Computed values

At the PBE level, the (11-20) surface of NaGeN in P63mc (9.3 Å film) shows a conduction band minimum below the vacuum level of 2.15 eV.
According to PBEsol, a (001) film of silver(I) chloride (AgCl) (about 11 Å thick, with K for the outermost Ag) (remark: doubtful) has a conduction band minimum below the vacuum level of 1.52 eV.
According to WC, InGa2P3(010) surface in Imm2, No. 44 (11.8 Å film) has a conduction band minimum below the vacuum level of 4.46 eV.
At the MS2 level, a sheet of Cr2Cl3Br3 in R3 (2 layers) (remark: doubtful) shows a conduction band minimum below the vacuum level of 4.25 eV.
At the HSE06 level, Pb4SnSeTe4(100) surface in Imm2, No. 44 (9.1 Å film) shows a conduction band minimum below the vacuum level of 3.68 eV.
At the PBE+D3 level, wurtzite aluminium nitride(10-10) surface in P6_3mc, No. 186 (13.5 Å film) shows a conduction band minimum below the vacuum level of 2.86 eV. Experimentally, AlN (P63mc) has an electron affinity of 1.9 eV.
According to LDA, a sheet of BiSb3SeTe5 in Cm, No. 8 (2 layers) has a conduction band minimum below the vacuum level of 4.73 eV.
According to PBE0@PBE, a sheet of Bi4Te3S3 has a conduction band minimum below the vacuum level of 4.65 eV.
At the RPBE+D3 level, NaAlSi(100) surface in P4/nmm, No. 129 (8.1 Å film) shows a conduction band minimum below the vacuum level of 3.15 eV.
At the PBE level, a (110) film of aluminium arsenide (AlAs) (about 10 Å thick) shows a conduction band minimum below the vacuum level of 4.51 eV.
According to PBE+D3, a sheet of BiSbSe3 in Cm, No. 8 (2 layers) (remark: doubtful) has a conduction band minimum below the vacuum level of 5.03 eV.
At the LDA level, a sheet of Bi2Sb4Te9 in C2/m, No. 12 (1 layer) shows a conduction band minimum below the vacuum level of 4.50 eV.
According to LDA, a sheet of Ga6Te3SeS2 (remark: doubtful) has a conduction band minimum below the vacuum level of 3.93 eV.
According to HSE06@PBE, GeSiO4(001) surface in P2/c, No. 13 (7.0 Å film) has a conduction band minimum below the vacuum level of 3.73 eV.
At the PBE level, a sheet of SnGe2Sb6Se6Te6 (remark: doubtful) shows a conduction band minimum below the vacuum level of 4.64 eV.
According to PBE+D3(BJ), zinc-blende cadmium(II) sulfide(110) surface (16.8 Å film) has a conduction band minimum below the vacuum level of 4.65 eV. As measured, CdS (P63mc) has an electron affinity of 4.8 eV (single crystal, photoemission).
According to r2SCAN, a sheet of platinum(IV) sulfide (PtS2) (under +2% of biaxial strain in its plane) has a conduction band minimum below the vacuum level of 4.68 eV.
At the PBE+D3(BJ) level, a sheet of P-copper tungsten sulfide (3 layers) shows a conduction band minimum below the vacuum level of 4.24 eV.
At the HSE06@PBE level, zinc-blende ZnSe(110) surface (6.1 Å film) shows a conduction band minimum below the vacuum level of 3.58 eV. Measurements on it find an electron affinity of 4.12 eV ((110) face, photoemission ionisation energy minus band gap).
At the PBE0@PBE level, the (10-10) surface of Li4SrP2 in R-3m (6.1 Å film) shows a conduction band minimum below the vacuum level of 2.47 eV.
At the PBEsol level, Th2CeO6(001) surface in Immm, No. 71 (11.7 Å film) shows a conduction band minimum below the vacuum level of 2.75 eV.
According to HSE03, SnGe4SeTe4(11-20) surface in R3m, No. 160 (6.3 Å film) has a conduction band minimum below the vacuum level of 4.26 eV.
According to HSE06, In2AlAs2Sb(11-20) surface in P3m1, No. 156 (8.6 Å film) has a conduction band minimum below the vacuum level of 3.73 eV.
According to PBE0@PBE, a (100) slab of magnesium antimonate (MgSb2O6) in P4_2/mnm, No. 136 (4.7 Å film) has a conduction band minimum below the vacuum level of 5.55 eV.